tetragonal ZnCs3H5 (I4/mcm, tetragonal), Au on the Zn site, 1 in 4 by HSE06 hybrid DFT → calculated widest gap near the Fermi level 2.952 eV, calculated gap between filled and empty levels 0.000 eV, net spin moment of the cell 1 μB, largest spin moment on one atom 0.281 μB
orthorhombic AlGa5Sb6 (Pmm2, orthorhombic), Zn on the Ga site (site 2 of 3), 1 in 10 by HSE06 hybrid DFT → calculated widest gap near the Fermi level 0.801 eV, calculated gap between filled and empty levels 0.000 eV
rutile GeO2 (P42/mnm), Pb substituting for Ge, 12.5% Pb by DD-r2SCANH+SOC → calculated widest gap near the Fermi level 4.256 eV, calculated gap between filled and empty levels 4.256 eV [lab value: undoped GeO2 (rutile, P42/mnm): band gap = 4.68 eV (10 K, optical absorption)]
orthorhombic SnGe2Si2 (Imm2, orthorhombic), neutral Ge on the Sn site (site 2 of 2), 30-atom cell by HSE06 hybrid DFT → calculated widest gap near the Fermi level 0.616 eV, calculated gap between filled and empty levels 0.616 eV
corundum-type indium sulfide, Pd on the In site, 25% Pd by DFT (PBEsol) → calculated widest gap near the Fermi level 0.575 eV, calculated gap between filled and empty levels 0.000 eV [lab value: undoped In2S3 (beta, tetragonal, I41/amd): band gap = 2.0 eV (single crystal, optical absorption)]
rhombohedral Mg2BaAs2O8 (R-3, rhombohedral), neutral vacancy on the O sublattice (4-fold site), 52-atom cell by HSE06 hybrid DFT → calculated widest gap near the Fermi level 4.687 eV, calculated gap between filled and empty levels 4.687 eV
wurtzite MgSe (P63mc), Na substituting for Mg, 1 in 18 by r2SCAN meta-GGA → calculated widest gap near the Fermi level 3.213 eV, calculated gap between filled and empty levels 0.000 eV [lab value: undoped MgSe (zincblende, F-43m): band gap = 4.0 eV]
KNiIrCl6 (P312), neutral Cl vacancy, 27-atom cell by HSE06 hybrid DFT (remark: doubtful) → calculated widest gap near the Fermi level 1.780 eV, calculated gap between filled and empty levels 1.780 eV, net spin moment of the cell 5 μB, largest spin moment on one atom 1.648 μB
orthorhombic dicalcium aluminate (Ca2Al2O5) (Ima2, orthorhombic), S on the O site (site 3 of 3), 1 in 20 by GW (G0W0@r2SCAN) → calculated widest gap near the Fermi level 5.758 eV, calculated gap between filled and empty levels 5.758 eV
orthorhombic Zn6SSe5 (Pmm2, orthorhombic), Fe on the Zn site (site 3 of 4), 1 in 24 by HSE06 hybrid DFT → calculated widest gap near the Fermi level 2.337 eV, calculated gap between filled and empty levels 2.337 eV, net spin moment of the cell 4 μB, largest spin moment on one atom 3.586 μB
triclinic Pt3Cs6CP5 (P1, triclinic), close pair by DFT (PBEsol) → calculated widest gap near the Fermi level 0.417 eV, calculated gap between filled and empty levels 0.417 eV
monoclinic CaSrBa2Se4 (P2/m, monoclinic) by DD-r2SCANH → calculated widest gap near the Fermi level 3.447 eV, calculated gap between filled and empty levels 3.447 eV
alpha-strontium metasilicate (C2/c, monoclinic) by r2SCANh → calculated widest gap near the Fermi level 6.176 eV, calculated gap between filled and empty levels 6.176 eV
trigonal RbGeSbBr6 (P312, trigonal) by MS1 → calculated widest gap near the Fermi level 2.893 eV, calculated gap between filled and empty levels 2.893 eV
triclinic Zr3Ca3Te3S2O16 (P1, triclinic), close pair by HSE06 hybrid DFT → calculated widest gap near the Fermi level 2.027 eV, calculated gap between filled and empty levels 2.027 eV, interaction energy of the pair (negative for attraction) 0.241 eV
trigonal chromium triiodide (CrI3) (P-31m, trigonal), neutral vacancy on the I sublattice, 24-atom cell by r2SCAN0 (remark: doubtful) → calculated widest gap near the Fermi level 1.234 eV, calculated gap between filled and empty levels 1.234 eV [lab value: undoped CrI3 (C2/m): optical gap = 1.14 eV (single crystal, 300 K, transmittance and reflectance)]
PtHfS3Se, two-dimensional (2D) nanosheet by GW (G0W0@r2SCAN) → calculated widest gap near the Fermi level 2.370 eV, calculated gap between filled and empty levels 2.370 eV
monoclinic In7ScN8 (C2/m, monoclinic), neutral Sc on the In site (site 3 of 4), 32-atom cell by HISS → calculated widest gap near the Fermi level 2.129 eV, calculated gap between filled and empty levels 2.129 eV
monoclinic Al3Ga3N5P (Cm, monoclinic) by HSE06 hybrid DFT → calculated widest gap near the Fermi level 0.896 eV, calculated gap between filled and empty levels 0.896 eV
zircon-type scandium vanadate (I4_1/amd, tetragonal), Te on the vanadium site, 1 in 8 by r2SCAN+rVV10 → calculated widest gap near the Fermi level 2.159 eV, calculated gap between filled and empty levels 0.842 eV [lab value: undoped ScVO4 (I41/amd): optical gap = 3.49 eV (77 K, lowest band of the luminescence excitation spectrum)]
CuC3NH4I, neutral vacancy on the H sublattice (site 4 of 4) in a sheet, 40-atom cell by r2SCAN+rVV10 → calculated widest gap near the Fermi level 0.693 eV, calculated gap between filled and empty levels 0.352 eV
trigonal CdPb2SeTe2 (P3m1, trigonal), neutral vacancy on the Te sublattice (next to 3 Cd and 3 Pb), 24-atom cell by DFT-LDA → calculated widest gap near the Fermi level 0.234 eV, calculated gap between filled and empty levels 0.000 eV
trigonal Ge3Zr2TiO9 (P3, trigonal), B on the Ge site (site 2 of 3), 1 in 9 by HSE06 hybrid DFT → calculated widest gap near the Fermi level 2.396 eV, calculated gap between filled and empty levels 0.271 eV, net spin moment of the cell 1 μB, largest spin moment on one atom 0.233 μB
monoclinic Al2Mg2CaN4 (Cm, monoclinic), neutral vacancy on the Mg sublattice (3-fold site), 27-atom cell by DD-RSH-CAM (remark: doubtful) → calculated widest gap near the Fermi level 1.178 eV